Computed values

Compound, Symmetry, System, Functional, Remark, Result, expt.
NiZn₃, No. 139, -, DFT-r2SCAN, -, ρ 8.42 g/cc; E_compound − E_competing phases 33 meV per atom; cohesive energy (E_coh) 2.44 eV per atom; D(EF) 0.26 per eV per atom, -
Gd₆WO₁₂, No. 148, -, "r2SCAN with the gap of HSE06, with independent particles", -, film extinction coefficient at 193 nm 0.65; real part of the film's complex refractive index at 193 nm 2.31, -
Nd₅Pd₂O₁₂(112̄) slab, No. 12, -, DFT-r2SCAN, -, electron work function 5.5 eV, -
Hg₂Zn₂TeS₃, No. 5, temperature: 300, Boltzmann equation in PBEsol, -, average phonon thermal conductivity at room temperature from Boltzmann transport with the PBEsol functional 1.16 W m⁻¹ K⁻¹; lowest directional κL at room temperature from the PBEsol phonon Boltzmann transport equation 1.15 W m⁻¹ K⁻¹; ratio of highest to lowest directional lattice thermal conductivity at room temperature from the Boltzmann transport equation with PBEsol 1.02; PBEsol-BTE average phonon linewidth normalized by frequency at room temperature 3.27 %; fraction of lattice thermal conductivity due to wave-like tunneling at room temperature from the Boltzmann transport equation with PBEsol 6.67 %, -
RhSbO4, Cmmm, temperature: 300, DFT-HSE06, -, "lattice contribution to the thermal conductivity at room temperature, maximum over all directions (Boltzmann transport, HSE06) 83.27 W m⁻¹ K⁻¹; average isotopically pure lattice thermal conductivity at room temperature (BTE, HSE06) 57.72 W m⁻¹ K⁻¹; HSE06-BTE ratio of four-phonon to total scattering for heat-conducting modes at room temperature 12.0 %; cutoff MFP giving half of the total lattice thermal conductivity at room temperature by the BTE with the HSE06 hybrid functional 98.5 nm; lattice thermal conductivity along the a axis at room temperature from the Boltzmann transport equation with HSE06 51.03 W m⁻¹ K⁻¹; BTE-calculated LTC along the b axis at room temperature using HSE06 37.47 W m⁻¹ K⁻¹", -
SrNdAlO₄, No. 107, -, r2SCAN+rVV10, -, ρ 6.26 g/cc; E_compound − E_competing phases -1 meV per atom, -
NaTa₃O₈, No. 14, -, DFT-HSE06, -, theoretical minimum direct energy gap 5.28 eV; theoretical SOC-corrected band gap 5.16 eV; ρ 7.91 g/cc; E_compound − E_competing phases 4 meV per atom, -
La(CN₂)Cl, No. 11, -, DFT-HSE06, -, formation energy -1.3 eV per atom, -
Ta13W3, Amm2, (001) surface, r2SCAN+rVV10, -, surface energy per unit area 3.0 J m-2, -
Yb₂ZnSe₄, No. 227, -, DFT-r2SCAN, -, volume 26 Å3/atom, -
CsAg3Te3, C2/m, (001) surface, DFT-r2SCAN, -, ionization potential (IP) 3.7 eV, -
Ag2In2GeS6, Cc, (110) surface, r2SCAN+rVV10, -, surface energy per unit area 0.4 J m-2, -
MnBe2, P63/mmc, (11-22) surface, DFT-r2SCAN, -, electron work function 4.5 eV, -
perovskite LaWN₃, -, -, Boltzmann equation in the hybrid HSE06, -, "off-diagonal share of the lattice thermal conductivity at room temperature in an HSE06 BTE calculation 7.00 %; lattice thermal conductivity anisotropy ratio κ_max/κ_min at room temperature (BTE, HSE06) 1.17; lattice contribution to the thermal conductivity at room temperature, minimized over direction (Boltzmann equation, HSE06 hybrid functional) 6.61 W m⁻¹ K⁻¹; average frequency-normalised phonon broadening at room temperature at the HSE06 level 1.9 %; orientation-averaged phonon thermal conductivity at room temperature calculated with the HSE06 hybrid functional 7.35 W m⁻¹ K⁻¹", -
Co₄Ni₃(31̄2̄1) slab, No. 146, -, r2SCAN+rVV10, -, surface energy per unit area 2.6 J m-2, -
ordered CdTe₀.₂₅S₀.₇₅, No. 121, -, r2SCAN+rVV10, -, formation energy -0.7 eV per atom, -
Na₃Cd₂In₉(110) slab, No. 71, -, r2SCAN+rVV10, -, electron work function 3.4 eV, -
perfluoropentacene (C₂₂F₁₄), -, -, r2SCAN+D4, -, modulus of elasticity in shear 7 GPa; Young modulus 17 GPa, -
ZrMnSi₂, No. 71, -, DFT-r2SCAN, -, maximum on-site magnetic moment 2.45 μ_B; saturation magnetisation μ_0M_s 0.00 T; absolute spin polarisation at the Fermi level 0.00 %; energy gain of the FM state over the most stable alternative spin configuration -40 meV per magnetic atom, -
Pd₃Ag₄, No. 71, -, DFT-r2SCAN, -, modulus of elasticity in shear 42 GPa; Young modulus 115 GPa, -
tetragonal SrWO₄, -, -, r2SCANh, without LO-TO splitting, highest optical phonon frequency at Γ 951 cm⁻¹, highest zone-centre phonon = 921 cm⁻¹ (room-temperature Raman scattering)
Sc₃ZnC(011) slab, No. 74, -, DFT-r2SCAN, -, electron work function 3.8 eV, -
Sr₂MnAs₂, No. 72, -, r2SCAN+rVV10, -, maximum on-site magnetic moment 3.97 μ_B; saturation magnetisation μ_0M_s 0.00 T; energy gain of the FM state over the most stable alternative spin configuration -225 meV per magnetic atom, -
Zn₂GaPN₄, No. 82, -, Boltzmann equation in the hybrid HSE06, -, "off-diagonal share of the lattice thermal conductivity at room temperature in an HSE06 BTE calculation 0.28 %; lattice thermal conductivity anisotropy ratio κ_max/κ_min at room temperature (BTE, HSE06) 1.02; lattice contribution to the thermal conductivity at room temperature, minimized over direction (Boltzmann equation, HSE06 hybrid functional) 43.07 W m⁻¹ K⁻¹; mean relative phonon linewidth at room temperature (BTE, HSE06) 0.74 %; orientation-averaged phonon thermal conductivity at room temperature calculated with the HSE06 hybrid functional 43.4 W m⁻¹ K⁻¹", -